Calculations on Ir4PdNiSi4 (space group C2/m) with HSE06 yield a mean atomic volume of 14 Å³ per atom. Calculations on In2Ag2Se3S (space group Pc) with HSE06 yield a mean atomic volume of 27 Å³ per atom. With HSE12, we obtain for ZnPdAgSi2 (space group C2) a mean atomic volume of 17 Å³ per atom. With PET-OMAD-S (machine-learned potential), we obtain for AuPd3Mg4 (space group R-3m) a mean atomic volume of 16 Å³ per atom. Calculations on Al4RhIr2Ca (space group R-3m) with PBEsol yield a mean atomic volume of 16 Å³ per atom. With PBEsol, we obtain for arsenopyrite-type FeAsTe a mean atomic volume of 17 Å³ per atom. Calculations on Fe4YSi2 (space group P4_2/mnm) with PBEsol yield a mean atomic volume of 13 Å³ per atom. Calculations on Co2CaP2 (space group I4/mmm) with PBEsol yield a mean atomic volume of 14 Å³ per atom. With OFR2, we obtain for Zn2AuY3 (space group P4/mmm) a mean atomic volume of 22 Å³ per atom. Calculations on ZrNiCuAl (space group P-6m2) with MACE-MPA-0 (machine-learned potential) yield a mean atomic volume of 15 Å³ per atom. With PBEsol, we obtain for InAl3As3Bi (space group Cm) a mean atomic volume of 26 Å³ per atom. With PET-MAD-S 1.6 (machine-learned potential), we obtain for Hg2Sn4S3Te3 (space group Pm) a mean atomic volume of 30 Å³ per atom. With PET-OMat-S (machine-learned potential), we obtain for Ag3TeS3 (space group P2_1/m) a mean atomic volume of 24 Å³ per atom. Calculations on BiCaS2Br (space group C2/m) with PET-MAD-S 1.6+D3(BJ) (machine-learned potential) yield a mean atomic volume of 27 Å³ per atom. Calculations on Al2AgAu2Mg (space group P-3m1) with PET-OMat-S (machine-learned potential) yield a mean atomic volume of 17 Å³ per atom. Calculations on WSnS4 (space group P1) with optB88-vdW yield a mean atomic volume of 22 Å³ per atom. With PBEsol, we obtain for Ti2SiGe3 (space group C2) a mean atomic volume of 15 Å³ per atom. Calculations on RuB (space group Immm) with r²SCAN+SOC yield a mean atomic volume of 10 Å³ per atom. Calculations on Co8Fe (space group C2/m) with PET-OMat-S (machine-learned potential) yield a mean atomic volume of 11 Å³ per atom. Calculations on Ga6PAs5 (space group Cm) with GFN1-xTB (tight binding) yield a mean atomic volume of 24 Å³ per atom. With PBEsol, we obtain for Au6Pd5Cr (space group Immm) (remark: not the ground state) a mean atomic volume of 16 Å³ per atom. As measured, CoS2 (Pa-3) has a volume of 14.16 Å³/atom (295 K, diffraction). With PBEsol, we obtain for pyrite CoS2 a mean atomic volume of 13 Å³ per atom. As measured, NpSi (Pnma) has a volume of 21.18 Å³/atom (diffraction). With PBEsol, we obtain for NpSi (space group Cmcm) a mean atomic volume of 17 Å³ per atom. Calculations on GaAu5Sc6 (space group Cmmm) with r2SCAN yield a mean atomic volume of 19 Å³ per atom. In the lab, Mo2ZrO8 (C2/c) shows a volume of 13.00 Å³/atom (diffraction). Calculations on Mo2ZrO8 (space group P-3m1) with HSE06+D3 yield a mean atomic volume of 16 Å³ per atom. Calculations on Co6FeMn5 (space group Cmmm) with PBEsol yield a mean atomic volume of 11 Å³ per atom. Calculations on Cu5Co3 (space group Fmmm) with PET-OMat-S (machine-learned potential) yield a mean atomic volume of 11 Å³ per atom. With PET-OMAD-S (machine-learned potential), we obtain for Ca4BaTe5 (space group C2/m) a mean atomic volume of 33 Å³ per atom. Calculations on Y4C2Te (space group R-3m) with r2SCAN yield a mean atomic volume of 23 Å³ per atom. Calculations on PtCo4Rh2 (space group R3m) with r2SCAN yield a mean atomic volume of 13 Å³ per atom. Calculations on VTi2Si2Ge (space group Cmmm) with PBEsol yield a mean atomic volume of 14 Å³ per atom. With PBEsol, we obtain for TiMo3 (space group Cmmm) a mean atomic volume of 15 Å³ per atom.